With DFT (LDA), we obtain for Pb₄SSe₂Te (No. 99) a formation energy of -0.53 eV per atom.
With r2SCAN+D4, we obtain for Yb₄Bi₂O (No. 139) (remark: 4f levels left out) a hole effective mass (harmonic mean over directions) of 0.170 m0 and an optical transition energy (median) of 3.719 eV.
With DFT-PBEsol, we obtain for HfTaNb₄B₈ (No. 12) (+2.25% biaxial strain in the (001) plane, other dimensions held) an electronic density of states near the Fermi level (within about 0.4 eV) of 0.263 states/eV per atom, a strain energy per atom of 22.44 meV atom⁻¹ and an average of the two in-plane principal stresses (tension taken as positive) of 14.72 GPa.
With r2SCAN+D3(BJ), we obtain for W3S2Se2Te2 (P3m1) (at 1 GPa) an electron effective mass of 0.59 m0.
With DFT-r2SCAN, we obtain for fluorite-type AmO₂ a formation energy of -3.25 eV per atom. Experimentally, AmO2 (Fm-3m) has a formation enthalpy of -932.2 kJ/mol (298 K).
With optPBE-vdW, we obtain for LaNiO2 (P4/mmm) (+1.6% uniaxial strain along [001]) a theoretical band gap of 0.00 eV.
With HSE06+D3, we obtain for Hf2Sn3S2Se8 (P3m1) (+3% biaxial strain in the (0001) plane) a lattice strain Δd/d0 of the (0001) planes of -1.946 %.
Calculations on YHfPt₂ (No. 123) with RPA@r2SCAN yield a formation energy of -1.12 eV per atom.
Calculations on MnNi₇ (No. 225) with PBEsol+SOC yield an electronic density of states near the Fermi level (within about 0.2 eV) of 1.234 states/eV per atom, a highest spin magnetic moment among all atomic sites of 3.163 Bohr magnetons and a magnitude of the largest atomic orbital magnetic moment of 0.063 Bohr magnetons.
With rev-vdW-DF2, we obtain for InBiSSe₂ (No. 156) a hole effective mass (harmonic mean over directions) of 0.466 m0.
Calculations on Lu₂CoCuO₆ (No. 148) with DFT-r2SCAN yield an atomic volume of 10.3 Å3/atom.
Calculations on La₅Sb₃ (No. 193) with SCAN (remark: doubtful: it includes the strain energy of another functional's geometry) yield a formation energy of -1.11 eV per atom. Measurements on it find a formation enthalpy of -853.7 kJ/mol, or -1.106 eV/atom (300 K, direct-reaction isoperibol calorimetry).
With DFT-r2SCAN, we obtain for Pt₄CoCu₅ (No. 12) a magnetic moment of 0.27 μB/atom.
Calculations on TiSnPtS₆ (No. 156) (+1.6% biaxial strain in the (0001) plane) with r2SCAN+rVV10 yield a strain energy per atom of 5.870 meV atom⁻¹ and an average of the two in-plane principal stresses (tension taken as positive) of 2.878 GPa.
Calculations on NiGaSi2O6 (R3) (R3 order with 50% unlike pairs) with DFT-r2SCAN yield a formation energy of -2.13 eV per atom.
With DFT-HSE06, we obtain for Ta₃V₂CN₄ (No. 156) a formation energy of -1.03 eV per atom.
With PET-MAD-S 1.6 (machine-learned potential), we obtain for CaZnGa₃ (No. 119) a formation energy of -0.43 eV per atom.
With DFT-PBEsol, we obtain for CuSnBi (No. 166) an atomic volume of 23.7 Å3/atom.
Calculations on Fe₄CoNi₁₅ (No. 123) with DFT-PBEsol yield a magnetic moment of 1.13 μB/atom.
Calculations on RhNiAgIn₃ (No. 38) (+2% biaxial strain in the (001) plane) with DFT-PBEsol yield an electronic density of states near the Fermi level (within about 0.2 eV) of 0.444 states/eV per atom and an average of the two in-plane principal stresses (tension taken as positive) of 3.408 GPa.
With DFT-r2SCAN, we obtain for Nb₂C (No. 164) (-1% biaxial strain in the (11-20) plane) a cell parameter a of 3.115 Å, a c-axis lattice parameter of 4.933 Å, a density of 7.859 g/cm^3, a mean nearest-neighbour distance of 2.178 Å, a minimum first-shell distance around Nb of 2.178 Å and a maximum distance from Nb to its first-shell neighbors of 2.197 Å. Experimentally, unstrained Nb2C (Mo2C type, P-3m1) has a density of 7.85 g/cm³ (x-ray). Experimentally, unstrained Nb2C (Mo2C type, pseudohexagonal, P-3m1) has a = 3.128, c = 4.974 Å.
Calculations on CrRh₂Pb (No. 139) (+1% biaxial strain in the (001) plane) with DFT-PBEsol yield an electronic density of states near the Fermi level (within about 0.4 eV) of 0.626 states/eV per atom, a highest spin magnetic moment among all atomic sites of 2.842 Bohr magnetons, a strain energy per atom of 2.150 meV atom⁻¹ and an average of the two in-plane principal stresses (tension taken as positive) of 2.009 GPa.
Calculations on DyPo (No. 166) with DFT-PBEsol yield a formation energy of -1.23 eV per atom.
Calculations on LaBi (P4/mmm) (on the lattice of LaSb) with DFT-PBEsol yield an incompressibility of 75 GPa. In the lab, LaBi (rock salt (B1), Fm-3m) shows a bulk modulus of 52 GPa (powder, high-pressure synchrotron XRD).